Calculated properties

When Cr3Fe2Li4O16V3 (space group Cm, no. 8) is calculated with r2SCAN+U, the heat of formation is -2.26 eV atom⁻¹. When GeTe2Zn (space group P3m1, no. 156) is calculated with r2SCAN+rVV10, the heat of formation is -0.24 eV atom⁻¹. When Ga4GeS4 (space group Pa-3, no. 205) is calculated with HSEsol, the heat of formation is -0.68 eV atom⁻¹. When NZr (space group P63/mmc, no. 194) is calculated with r2SCAN+rVV10, the heat of formation is -2.04 eV atom⁻¹. When NZr (Fm-3m) is measured, the formation enthalpy is -365.3 kJ/mol (298 K, NIST-JANAF thermochemical tables). We ran DFT (r2SCAN) on Mg7O24Si8 (space group C2/m, no. 12) and found that its heat of formation is -2.94 eV atom⁻¹. We ran DFT (PBEsol) on Be5Si3 (space group P3m1, no. 156) and found that its heat of formation is 0.33 eV atom⁻¹. We ran r2SCAN+rVV10 on C2Li2 (space group Immm, no. 71) and found that its heat of formation is -0.07 eV atom⁻¹. When it is measured, the formation enthalpy is -59.4 kJ/mol, or -0.154 eV/atom (298 K). When NiPt2Ti (space group P4/mmm, no. 123) is calculated with DFT (r2SCAN), the heat of formation is -0.82 eV atom⁻¹. We ran r2SCAN+rVV10 on SnSb2 (space group Cmmm) and found that its heat of formation is 0.04 eV atom⁻¹. We ran DFT (r2SCAN) on Co3S4Zn (space group I-42m, no. 121) and found that its heat of formation is -0.61 eV atom⁻¹. We ran r2SCAN+rVV10 on Tl4Si2Te5Se (space group C2) and found that its heat of formation is -0.27 eV atom⁻¹. When Ti4Nb3Ni (space group P4/mmm) is calculated with DFT (r2SCAN), the heat of formation is -0.03 eV atom⁻¹. We ran DFT (r2SCAN) on B3NO9Si3 (space group R32, no. 155) and found that its heat of formation is -2.61 eV atom⁻¹. We ran DFT (r2SCAN) on indium β-alumina (Al11InO17) and found that its heat of formation is -3.15 eV atom⁻¹. When L12 Pd3Ti (space group Pm-3m, no. 221) is calculated with DFT (r2SCAN), the heat of formation is -0.65 eV atom⁻¹. In the lab, Pd3Ti (P63/mmc) shows a formation enthalpy of -260 kJ/mol. When Si7Ti9 (space group I-42m, no. 121) is calculated with DFT (PBEsol), the heat of formation is -0.78 eV atom⁻¹. We ran DFT (r2SCAN) on PdF2-type F2Mg and found that its heat of formation is -3.78 eV atom⁻¹. In experiments on F2Mg (sellaite, P42/mnm), the formation enthalpy is -1102 kJ/mol (298 K). We ran DFT (r2SCAN) on BiFTe (space group R-3m, no. 166) and found that its heat of formation is -1.20 eV atom⁻¹. When DyNiB4 (space group Pbam) is calculated with DFT (r2SCAN), the heat of formation is -0.59 eV atom⁻¹. When AgBa2Bi (space group Fm-3m, no. 225) is calculated with HSEsol, the heat of formation is -0.76 eV atom⁻¹. When Ir2RhSn3 (space group Pmc21, no. 26) is calculated with DFT (r2SCAN), the heat of formation is -0.33 eV atom⁻¹. We ran r2SCAN+rVV10 on WSeS (space group P-6) and found that its heat of formation is -0.73 eV atom⁻¹. When Bi2HfO4S (space group P4/mmm, no. 123) is calculated with r2SCAN+rVV10, the heat of formation is -2.09 eV atom⁻¹. When purple plague (AuAl2) (space group Fm-3m) is calculated with DFT (r2SCAN), the heat of formation is -0.48 eV atom⁻¹. In the lab, it shows a formation enthalpy of -0.437 eV/atom (298 K). When InMg (space group I41/a, no. 88) (non-spin-polarized) is calculated with DFT (r2SCAN), the heat of formation is -0.09 eV atom⁻¹. We ran DFT (r2SCAN) on LiN3 (space group C2/m, no. 12) and found that its heat of formation is -0.16 eV atom⁻¹. Measurements on it find a formation enthalpy of 10.8 kJ/mol (298 K). When La2RhIrO6 (space group C2/m) is calculated with DFT (r2SCAN), the heat of formation is -2.27 eV atom⁻¹. We ran DFT (r2SCAN) on Al9C16Zr10 (space group P63/mmc, no. 194) and found that its heat of formation is -0.71 eV atom⁻¹. When Ca2Ge3O9Pb (space group P-1, no. 2) (non-spin-polarized) is calculated with DFT (r2SCAN), the heat of formation is -2.23 eV atom⁻¹. We ran DFT (r2SCAN) on OSiTm (space group R-3m, no. 166) and found that its heat of formation is -2.43 eV atom⁻¹. When RuTaW4 (space group P4mm, no. 99) is calculated with revTPSS, the heat of formation is -0.02 eV atom⁻¹. We ran r2SCAN+rVV10 on Ag2BeGeTe4 (space group I-4, no. 82) and found that its heat of formation is -0.16 eV atom⁻¹.